La2ScZn3Ga4 [C222], Au substituting for Zn (4-fold site), 1 in 9 / HSE06 / ΔE_sub: -0.72 eV
Ti2Pt3Zn2 [R-3m], Al substituting for Zn, 1 in 8 / r2SCAN / ΔE_sub: -0.54 eV
LiNbO2 [R3m] / r2SCAN / a-axis length: 2.896 Å / lattice parameter c: 15.90 Å
Pb5SSe2Te2(010) [C2/m], thickness t = 4.4 Å / WC (remark: doubtful: it includes the strain energy of another functional's geometry) / surface energy σ: 0.32 J/m²
FrRb2Br3(10-10) [P-3m1], thickness t = 4.3 Å / PET-MAD-S 1.6 (machine-learned potential) / surface energy σ: 0.23 J/m²
SrAg2GeS4 [Pmn2_1] / SevenNet-l3i5 (machine-learned potential) / V/N: 25.1 A^3/atom
La2CrO6 [C2/c], (001) surface, 4.0 Å film / PBEsol / calculated band gap: 2.50 eV [measured: bulk La2CrO6 (C2/c): band gap 2.39 eV (powder, diffuse reflectance absorption edge)]
Hf5Zr7Fe2Ni2 [C2] / r2SCAN (remark: doubtful: it includes the strain energy of another functional's geometry) / Hf6FeNi–Zr6FeNi mixing energy (I4/mmm endmembers as reference): 11.61 meV per atom
TaNb2WS2O6 [Cm] / r2SCAN+D3(BJ) / mean bond length at the S site for 3-fold coordination: 2.437 Å / mean bond length at the O site for 3-fold coordination: 2.072 Å
Sc3Ir2CoSn3 [P-62m], neutral Sn_Ir, 27 atoms per supercell / LDA / spin polarization near the Fermi level: -0.85 % / M_tot per cell: 0.261 μB / maximum site-projected spin moment: 0.136 μB
TiSn3O8 [Immm] / PBEsol (remark: doubtful) / electron effective mass m*: 0.36 m₀
ZrGe2O6 [P-31m] / HSE06 / V/N: 10.4 A^3/atom
Pt3AuSb8(0001) [R-3], thickness t = 11.3 Å / HSE06 / density of electronic states g(E) within roughly 0.2 eV on either side of the Fermi level: 0.376 states/eV per atom
Mo2CoNi(100) [I4/mmm], thickness t = 3.7 Å / r2SCAN / mean nearest-neighbour distance: 2.393 Å / slab thickness between the outermost nuclei: 1.925 Å / shortest nearest-neighbor distance: 2.380 Å
PtPd2Te3Se3 [P3m1], neutral Te_Pt, 36-atom supercell, elemental reference states / PBEsol / energy of formation: 1.61 eV
Mg4SnSb(101) [P4/mmm], thickness t = 3.9 Å / HSE06 (remark: doubtful: it includes the strain energy of another functional's geometry) / surface energy σ: 0.50 J/m²